Compound & Space group & System & Method & Remark & Result & measured \\
\hline
KNaNbO$_{6}$Ta & Pmmm & - & MACE-MPA-0 (machine-learned potential) & - & bulk modulus B 174 GPa & - \\
Hf2TiN3 & P-3m1 & - & PBEsol & - & average volume per atom 10.8 Å3/atom & - \\
monoclinic caustic soda(010) surface & - & 8.4 Å thick layer & PBE+D3 & - & ionisation energy 4.05 eV & - \\
AgKS$_{4}$Sb$_{2}$(100) surface & C2 & 13.6 Å thick layer & r2SCANh & - & electron affinity χ 3.07 eV & - \\
AlInP$_{2}$(11$\bar{2}$0) surface & R3m & 4.0 Å thick layer & PBE & - & electron affinity χ 3.50 eV & - \\
GeNiPd(001) surface & P4/nmm & 12.6 Å thick layer & PBE & - & vacuum work function 4.35 eV & - \\
6R-plumbous iodide & - & free-standing 2D crystal, 1-layer slab & HSE06@PBE & - & ionisation energy 6.79 eV & - \\
RhGe & Pnma & (100) surface, 5.7 Å film & optB88-vdW & doubtful: it includes the strain energy of another functional's geometry & γ$_{surf}$ 1.97 J/m² & - \\
In$_2$GaAlN$_4$ & Pm & neutral antisite indium on the gallium sublattice (In$_\text{Ga}$), relative to the pure elements, supercell of 32 atoms & AM05 & doubtful: it includes the strain energy of another functional's geometry & defect formation enthalpy ΔH$_{f}$ 1.38 eV & - \\
Bi$_{2}$Sb$_{4}$Te$_{9}$ & Cm & free-standing 2D crystal, 1-layer slab & PBE+D3(BJ) & - & electron affinity χ 4.23 eV & - \\
Cd$_{4}$S$_{3}$Se$_{2}$Zn & R3m & Al replacing Cd (site 2 of 4), doped with 8.33% aluminum & WC & doubtful & net spin magnetic moment per cell 0.368 μ_B; maximum local spin moment 0.027 μ_B & - \\
Bi$_{2}$GeTe$_{4}$ & R3m & free-standing 2D crystal, 2 monolayers & LDA & doubtful & vacuum work function 5.46 eV & - \\
Co$_{3}$Ni$_{3}$P$_{4}$ & Pmm2 & neutral P on the Co site (site 2 of 2), cell size N$_{atoms}$ = 30 & r²SCAN & doubtful: the average over energy may be far from the value at the Fermi level itself, and can even change the other way & N(E) within ~0.4 eV of E$_{F}$ 0.403 states/eV per atom & - \\
CuO$_{2}$Sn & P4mm & free-standing 2D crystal, 2 monolayers & r²SCAN & doubtful & N(E) within ~0.2 eV of E$_{F}$ 0.243 states/eV per atom & - \\
monoclinic HfO2 & P21/c & (001) surface, 5.2 Å film & HSE06 & - & ionisation energy 8.24 eV & - \\
PtNiTe2 & P-3m1 & - & PBE & - & N(E) within ~0.2 eV of E$_{F}$ 0.652 states/eV per atom & - \\
Cu$_{2}$S$_{2}$Se$_{2}$W & P2 & free-standing 2D crystal, 2 monolayers & PBE+D3(BJ) & - & ionisation energy 5.41 eV & - \\
2H graphite (carbon) & - & free-standing 2D crystal, 5 monolayers & LDA & - & vacuum work function 4.51 eV & C (monolayer graphene, P63/mmc): work function = 4.62 eV (monolayer, photoemission low kinetic energy cutoff) \\
AlPSbTl & P3m1 & - & PBEsol & - & N(E) within ~0.4 eV of E$_{F}$ 0.246 states/eV per atom & - \\
IrRu(110) surface & P4/mmm & 11.4 Å thick layer & PBEsol & - & γ$_{surf}$ 3.51 J/m² & - \\
BaCd$_{2}$Sb$_{2}$ & P$\bar{3}$m1 & - & PBEsol & doubtful & N(E) within ~0.2 eV of E$_{F}$ 0.035 states/eV per atom & - \\
lanthanum sesquioxide & P$\bar{3}$m1 & N replacing O (6-fold site), -1% biaxial strain in the (0001) plane, 1/18 doping & SevenNet-0 (machine-learned potential) & - & substitutional energy 4.92 eV & - \\
CoIn(110) surface & Pm$\bar{3}$m & 17.4 Å thick layer & PBEsol & - & average nearest-neighbor distance ⟨d$_{NN}$⟩ 2.631 Å; z$_{max}$ − z$_{min}$ of the slab's atomic positions 15.61 Å; minimum interatomic distance 2.549 Å & - \\
Hf$_{2}$S$_{2}$Se$_{4}$Zr & Cm & free-standing 2D crystal, 2 monolayers & PBE+D3(BJ) & - & ionisation energy 5.59 eV & - \\